Computed values

monoclinic CoIr3Pt8 (C2/m, no. 12); DFT-PBEsol; average bond length from Ir to its 12 closest atoms 2.737 Å; average bond length from Co to its 12 closest atoms 2.718 Å
tetragonal MgFePt2 (P4/mmm, no. 123); EAM (force field) (remark: doubtful: it relaxed to a cell whose proportions differ from the given one's by over 8%); GH 37.77 GPa; VRH Young's modulus 103.2 GPa; C11 215.9 GPa; C12 64.77 GPa; C13 104.6 GPa; C33 170.4 GPa
orthorhombic indium monosulfide (Fmm2, no. 42); DFT (LDA) (remark: without LO-TO splitting); ω_max(Γ) 299 cm-1 [experimental value: InS (Pnnm): highest zone-centre phonon = 317.6 cm⁻¹ (single crystal, 300 K, Raman scattering)]
cubic Cu3ZnO4 (P-43m, no. 215); DFT-HSE06; calculated band gap 0.00 eV
trigonal MgLaAu2Zn2 (P-3m1, no. 164); PET-OMat-S (machine-learned potential); incompressibility 73 GPa
orthorhombic RuPd5GeSi2 (Amm2, no. 38); MACE-MPA-0 (machine-learned potential); softest optical mode frequency at q = 0 (negative if unstable) 35.24 cm-1
orthorhombic SrGa2S2Se2 (Cccm, no. 66); r²SCAN+rVV10; electron band mass 0.42 mₑ
tetragonal ZnAlBO4 (I-4, no. 82), +1.6% biaxial strain in the (001) plane; DFT-PBEsol; strain energy per atom 2.940 meV atom⁻¹; direction-averaged in-plane stress σip (positive for tension) 2.935 GPa